According to r2SCAN, V6GeGa (Pm-3, no. 200) (at 6 GPa) has a reflectance R at λ = 589 nm of 60.75 %, a refractive index at 589 nm of 3.777, an extinction coefficient at 589 nm of 3.959, a refractive index at 193 nm of 1.534 and an extinction coefficient at 193 nm of 1.955. At the PBEsol0 level, Pt2ZrSe6 (C2/m, no. 12) (+2.4% biaxial strain in the (001) plane) shows a calculated minimum direct energy gap of 1.802 eV. At the HISS level, Al2PtCo (P1, no. 1) (remark: doubtful: it includes the strain energy of another functional's geometry) shows a ΔE vs. P21 order of 31.14 meV atom⁻¹. According to r2SCAN, RuNiAl2 (P4/mmm) (+1% biaxial strain in the (100) plane) has a unit-cell parameter c of 3.042 Å, a density ρ of 7.005 g/cm3, an avg. NN distance rNN of 2.532 Å, a minimum first-shell coordination distance d_min of Ni of 2.532 Å, a maximum first-shell bond length around nickel of 2.558 Å and a strain component in the direction normal to (100) of -0.627 %. According to HSE06, monoclinic Cu2GeS3 (Cc) has a calculated E_gap of 1.43 eV. Experimentally, it has a band gap of 1.65 eV (powder, 295 K, quantum-efficiency edge). At the MGGAC level, Ru2W3Ta3 (Immm, no. 71) shows a DOS near EF (about ±0.2 eV) of 0.965 states/eV per atom. At the EAM (force field) level, Pd2Cu3Ni2 (R3m) shows a wavenumber of the lowest-lying optical phonon at the Brillouin zone centre (negative if imaginary) of 40.05 cm⁻¹. According to LDA, AlVCo (I4mm, no. 107) has a DOS near EF (about ±0.2 eV) of 0.966 states/eV per atom and an avg. Fermi velocity vF of 2.009 10⁵ m/s. At the r2SCAN level, SnAl2S4 (Cmcm, no. 63) shows a volume per atom of 18.9 Å3/atom. According to LDA, ZnCa (Cmcm, no. 63) has a DOS near EF (about ±0.4 eV) of 0.798 states/eV per atom. According to r²SCAN+D3(BJ), C8H6I4 (P-1, no. 2) (at 1.5 GPa) (remark: without LO-TO splitting) has a maximum zone-center phonon frequency (no LO-TO splitting) of 3187 cm⁻¹. At the MACE-MPA-0+D3(BJ) (machine-learned potential) level, TlKC2O6 (R-3, no. 148) shows a formation enthalpy of -1.57 eV atom⁻¹. According to PET-OMAD-S (machine-learned potential), SnNb4C3 (P6_3/mmc, no. 194) has an elastic constant C44 of 111.3 GPa, a ν (Hill average) of 0.279, an isotropic aggregate VP of 6.359 km s⁻¹, a vt (polycrystal) of 3.521 km s⁻¹ and an elastic-constant Debye temperature TD of 493.4 K. At the HSE06 level, Ni6Rh2Mn (C2/m, no. 12) shows a DOS near EF (about ±0.2 eV) of 0.375 states/eV per atom, a degree of spin polarisation around EF of -35.57 % and a largest on-site spin moment of 3.900 μB. At the PBEsol level, Ni5Co4Fe3 (Pmm2, no. 25) shows a volume per atom of 10.6 Å3/atom. At the HSE06 level, ZrBaO3 (I4/mcm, no. 140) shows an incompressibility of 160 GPa.